Calculations on TiMnV4Mo2 (Pmmn) (-2.4% biaxial strain in the (001) plane) with r²SCAN yield a unit-cell parameter a of 2.945 Å, a unit-cell edge length b of 4.277 Å, a c-axis length of 17.27 Å, a density ρ of 7.610 g/cm3, an avg. NN distance r_NN of 2.543 Å and a shortest Ti–neighbor distance in the first coordination shell of 2.597 Å.
Calculations on NaMgBiI6 (P312) with PBEsol yield a unit-cell parameter a of 7.545 Å, a c-axis length of 7.041 Å, a density ρ of 4.868 g/cm3 and an avg. NN distance r_NN of 2.959 Å.
Calculations on Sn4Ge2S3Te3 (Pm) with PBEsol yield a unit-cell parameter a of 7.190 Å, a unit-cell edge length b of 4.159 Å, a c-axis length of 10.41 Å, a density ρ of 5.863 g/cm3, an avg. NN distance r_NN of 2.792 Å and a lattice parameter β (conventional cell) of 90.12 deg.
With PBEsol, we obtain for Co4Al3Ge (Pmmm) a unit-cell parameter a of 2.849 Å, a unit-cell edge length b of 3.995 Å, a c-axis length of 7.987 Å, a density ρ of 7.112 g/cm3, an avg. NN distance r_NN of 2.426 Å and a shortest Al–neighbor distance in the first coordination shell of 2.422 Å.
Calculations on C28H18N2O2 (P21/c) with r2SCAN+D3(BJ) yield a unit-cell parameter a of 21.09 Å, a c-axis length of 6.395 Å, a density ρ of 1.497 g/cm3, an avg. NN distance r_NN of 1.149 Å, a lattice parameter β (conventional cell) of 92.02 deg and a shortest H–neighbor distance in the first coordination shell of 1.012 Å. In experiments on C28H18N2O2 (P21/c), a = 21.28, b = 7.011, c = 6.54 Å (single crystal, 271 K, single-crystal X-ray diffraction, on the paper's own axes).
With PBEsol, we obtain for half-Heusler ScNiSb a unit-cell parameter a of 6.036 Å, a density ρ of 6.807 g/cm3 and an avg. NN distance r_NN of 2.614 Å. Measurements on it find a = 6.07 Å (X-ray diffraction).
With HSE06, we obtain for stannite-type CuMn2InSe4 (I-42m) a unit-cell parameter a of 5.865 Å, a c-axis length of 11.78 Å, a density ρ of 4.951 g/cm3, an avg. NN distance r_NN of 2.504 Å, a shortest In–neighbor distance in the first coordination shell of 2.602 Å and a largest In–ligand distance in the first coordination shell of 2.602 Å. Experimentally, CuMn2InSe4 (I-42m) has a = 5.811, c = 11.574 Å (powder X-ray diffraction).
Calculations on Ti2Si2MoC5 (P3m1) (P3m1 order with 0% unlike pairs) with r²SCAN yield a unit-cell parameter a of 3.189 Å, a c-axis length of 13.60 Å, a density ρ of 4.270 g/cm3 and an avg. NN distance r_NN of 1.944 Å.
Calculations on Hf4ZrS6Se4 (P3m1) (at 1 GPa) with HSE06+D3 yield a unit-cell parameter a of 3.654 Å, a c-axis length of 29.84 Å, a density ρ of 6.319 g/cm3, an avg. NN distance r_NN of 2.565 Å, a shortest Zr–neighbor distance in the first coordination shell of 2.539 Å and a largest Zr–ligand distance in the first coordination shell of 2.669 Å.
With r²SCAN, we obtain for Sc4Au3Cu (P4/mmm) (+0.75% biaxial strain in the (001) plane) a unit-cell parameter a of 3.375 Å, a c-axis length of 13.33 Å, a density ρ of 9.125 g/cm3, an avg. NN distance r_NN of 2.901 Å, a shortest Cu–neighbor distance in the first coordination shell of 2.855 Å and a largest Cu–ligand distance in the first coordination shell of 2.855 Å.
With r²SCAN, we obtain for La2Rh2PdSn3 (Amm2) (+1% biaxial strain in the (001) plane) a unit-cell parameter a of 4.581 Å, a unit-cell edge length b of 4.401 Å, a c-axis length of 18.89 Å, a density ρ of 8.251 g/cm3, an avg. NN distance r_NN of 2.818 Å and a shortest La–neighbor distance in the first coordination shell of 3.400 Å.
With rev-vdW-DF2, we obtain for Fe4STe3 (P4mm) a unit-cell parameter a of 3.634 Å, a c-axis length of 12.17 Å, a density ρ of 6.592 g/cm3, an avg. NN distance r_NN of 2.403 Å, a shortest Te–neighbor distance in the first coordination shell of 2.480 Å and a largest Te–ligand distance in the first coordination shell of 2.572 Å.
With r²SCAN, we obtain for Sr3CaZn4O8 (Pm) a unit-cell parameter a of 5.795 Å, a unit-cell edge length b of 3.305 Å, a c-axis length of 11.21 Å, a density ρ of 5.355 g/cm3, an avg. NN distance r_NN of 2.104 Å and a lattice parameter β (conventional cell) of 90.96 deg.
With HSE06, we obtain for Ba2YInAg2S2Se4 (C2/m) (+1.5% uniaxial strain along [100]) a unit-cell parameter a of 14.08 Å, a unit-cell edge length b of 4.185 Å, a c-axis length of 10.55 Å, a density ρ of 5.736 g/cm3, an avg. NN distance r_NN of 2.719 Å and a shortest S–neighbor distance in the first coordination shell of 2.546 Å.
Calculations on CdTiTeO6 (P312) with r²SCAN yield a unit-cell parameter a of 5.167 Å, a c-axis length of 4.812 Å, a density ρ of 5.729 g/cm3 and an avg. NN distance r_NN of 1.976 Å.
Calculations on CsBrI6 (R-3m) with PBEsol yield a unit-cell parameter a of 11.51 Å, a c-axis length of 9.627 Å, a density ρ of 4.393 g/cm3 and an avg. NN distance r_NN of 2.943 Å.